First-principles data

When orthorhombic CdCu$_2$GeS$_4$ is calculated with PBE0, the unit-cell edge length a is 7.734 angstrom, the unit cell dimension b is 6.582 angstrom and the c lattice constant is 6.319 angstrom. In the lab, it shows a = 7.702, b = 6.549, c = 6.293 Å (orthorhombic wurtzite-like, diffraction, on the paper's own axes).
We ran PBE+D3 on half-Heusler NiSnZr and found that its volume is 18.8 Å³ per atom. When NiSnZr (F-43m) is measured, the volume is 19.04 Å³/atom (diffraction).
We ran DFT-LDA on Ba$_2$GaSe$_4$ [P2$_1$/c] and found that its calculated minimum direct band gap is 0.91 eV. Experiment gives it a band gap of 1.63 eV (UV/vis/NIR diffuse reflectance).
We ran DFT (PBEsol) on OU [Fm$\bar{3}$m] and found that its unit-cell edge length a is 4.796 angstrom. As measured, it has a = 4.93 Å (NaCl type, 298 K).
When Rh$_2$Sm [Fd$\bar{3}$m] is calculated with vdW-DF-cx, the unit-cell edge length a is 7.509 angstrom. In experiments on it, a = 7.492 Å (MgCu2 type, Rh-rich).
We ran rev-vdW-DF2 on tetragonal AgGaS$_2$ and found that its B$_0$ is 65 GPa. As measured, it has a bulk modulus of 67 GPa (chalcopyrite).
When HgCdSBr [Cmmm] is calculated with DFT-LDA, the volume is 25.2 Å³ per atom.
We ran vdW-DF-cx on FeB-type BMn and found that its heat of formation is -0.53 eV/atom. In experiments on it, the formation enthalpy is -75.3 kJ/mol, or -0.39 eV/atom (298 K).
We ran r²SCAN0 on MgZn2-type Os$_2$Sc and found that its total magnetic moment per atom is 0.32 μ_B/atom.
When CeIn$_5$Rh [P4/mmm] is calculated with SCAN, the unit-cell edge length a is 4.659 angstrom and the c lattice constant is 7.490 angstrom. Experiment gives it a = 4.652, c = 7.544 Å (single crystal, single-crystal X-ray diffraction).
When ferroelectric LiNbO$_3$ is calculated with r²SCAN0, the calculated electronic band gap is 6.25 eV. Experiment gives it an optical gap of 3.72 eV (single crystal, undoped).
We ran HSE06+D3 on full-Heusler Ni$_2$SnZr and found that its volume is 14.6 Å³ per atom. As measured, Ni2SnZr (Fm-3m) has a volume of 15.38 Å³/atom (diffraction).
When AgNbO$_3$ [Pbcm] is calculated with DFT (r2SCAN), the calculated minimum direct band gap is 2.05 eV. As measured, it has a band gap of 2.8 eV (polycrystal, UV-vis absorption).
We ran DFT (PBE) on sulvanite Cu$_3$S$_4$V and found that its calculated minimum direct band gap is 1.34 eV.
We ran rVV10 on CaC2-type LuC2 [I4/mmm] and found that its volume is 13.1 Å³ per atom.
When zircon-type LuO$_4$V is calculated with PBE+D3, the unit-cell edge length a is 7.041 angstrom and the c lattice constant is 6.232 angstrom. Experiment gives LuO4V (I41/amd) a = 7, c = 6.21 Å (ZrSiO4 type).